monoclinic SiC2O4 (No. 15) | rMGGAC | calculated direct gap Eg,dir 2.044 eV
rhombohedral LiZnSeH (No. 166) | HSE06 hybrid DFT | calculated direct gap Eg,dir 3.445 eV | directionally averaged hole effective mass (harmonic mean) 0.522 m0
cubic Rb2LiScH6 (No. 225) | HSE12 | calculated direct gap Eg,dir 4.868 eV
tetragonal K2TaNbO6 (No. 123) | GW (G0W0@r2SCAN) | calculated direct gap Eg,dir 3.177 eV
rhombohedral Sc2InGa2N5 (No. 160), under an applied pressure of 6 GPa | revTPSS | calculated direct gap Eg,dir 1.367 eV
monoclinic C5H8Te3 (No. 15) | HISS+SOC | calculated direct gap Eg,dir 1.731 eV
monoclinic Li4SiGeS6 (No. 8), biaxially strained by +1.5% in the (001) plane | HSE06 hybrid DFT | calculated direct gap Eg,dir 2.433 eV | strain energy per atom 1.936 meV per atom | ⟨σ∥⟩ (tension positive) 1.110 GPa
monoclinic CaSeO3 (No. 14), biaxially strained by +0.75% in the (010) plane | LAK | calculated direct gap Eg,dir 5.054 eV
HfS3 (P21/m), +1% uniaxial strain along [010], other dimensions held | DFT-LDA | calculated direct gap Eg,dir 1.075 eV; vs lab value: HfS3 (monoclinic ZrSe3-type, P21/m): smallest direct gap 2.3 eV (nanostructure, UV-vis-NIR absorption)
tetragonal SiSe2 (No. 140) | HSE06+D3 | calculated direct gap Eg,dir 2.907 eV | directionally averaged hole effective mass (harmonic mean) 1.733 m0
orthorhombic PbZn2O3 (No. 71) | r2SCAN meta-GGA | calculated direct gap Eg,dir 2.270 eV
powellite (CaMoO4) | HSE06 hybrid DFT | calculated direct gap Eg,dir 5.049 eV | directionally averaged hole effective mass (harmonic mean) 2.125 m0; vs lab value: band gap 3.79 eV (tetragonal scheelite, powder, UV-vis diffuse reflectance)
monoclinic C2H6N4Se2 (No. 14) | r2SCAN+D3(BJ)-ATM | calculated direct gap Eg,dir 1.546 eV
trigonal Mg2TiS4 (No. 164) | TASK | calculated direct gap Eg,dir 2.510 eV
CuGaSi2O6 (R3) | GLLB-SC | calculated direct gap Eg,dir 2.799 eV
monoclinic C5H3Cl2HgI2P (No. 15) | r2SCAN+D3(BJ) | calculated direct gap Eg,dir 2.463 eV